First-principles data

Task: estimate the B3PW91 result for Y3Si5N9O (Pbcm).
Answer: calculated band gap 4.20 eV
Measurements on it find a band gap of 4.0 eV (powder).

Q: What does HSE06 give for La2Rh4PdBi3 (P-4m2)?
A: The calculated band gap is 0.00 eV.

Q: What does DD-r2SCANH give for lithium trisilicate (Pbcm) (uniaxially strained by +1.6% along [100], zero transverse strain)?
A: The calculated band gap is 9.79 eV.

Task: estimate the PBEsol result for Zr$_4$Ru$_2$NiGa (R-3m).
Answer: calculated band gap 0.00 eV

Task: estimate the HSE06+D3(BJ) result for TaMoWReSe$_8$ (Pmm2).
Answer: calculated band gap 0.00 eV

Task: estimate the r2SCAN result for Hf$_2$TiSiC$_4$ (P3m1) (P3m1 ordering, 30% unlike pairs).
Answer: calculated band gap 0.83 eV

Q: What does DD-RSH-CAM give for Na2UO4 (Pbam) (+1.5% shear strain between [100] and [010])?
A: The calculated band gap is 6.02 eV.

Q: What does GW (G0W0@PBEsol) give for pyrite-type GeN$_2$ (-1% biaxial strain parallel to (001))?
A: The calculated band gap is 3.89 eV.

Q: What does PBEsol give for tetragonal dimolybdenum boride (I4/mcm) (uniaxially strained by +1% along [001], zero transverse strain)?
A: The calculated band gap is 0.00 eV.
As measured, unstrained Mo2B (I4/mcm) has a band gap of 0 eV (a metal, no gap).

Task: estimate the PBEsol result for Li4B4TeSSe6 (P1).
Answer: calculated band gap 1.78 eV

Q: What does DD-RSH-CAM give for silica (I4$_1$/amd) (-0.5% [100] uniaxial strain)?
A: The calculated band gap is 11.82 eV.
Measurements on unstrained SiO2 (phase not stated) find a band gap of 9.0 eV (indirect).

Task: estimate the r2SCAN+SOC result for Sr$_2$Pd$_3$ZnGe$_4$ (P-4m2) (-1% [001] uniaxial strain).
Answer: calculated band gap 0.00 eV

Task: estimate the PBEsol result for chalcopyrite zinc silicon phosphide (I-42d) (+0.8% biaxial strain parallel to (001)).
Answer: calculated band gap 1.08 eV
In the lab, ZnSiP2 (chalcopyrite, I-42d) shows a band gap of 2.1 eV (earlier experiments on single crystals).

Task: estimate the DD-r2SCANH result for Ba2LaNbO6 (C2/m).
Answer: calculated band gap 5.26 eV

Q: What does HSE06 give for ditantalum silicide (I4/mcm)?
A: The calculated band gap is 0.00 eV.
Experiment gives Ta2Si (I4/mcm) a band gap of 0 eV (metallic, no gap).

Task: estimate the r2SCAN-L result for YIn3AlN5 (R3m).
Answer: calculated band gap 0.51 eV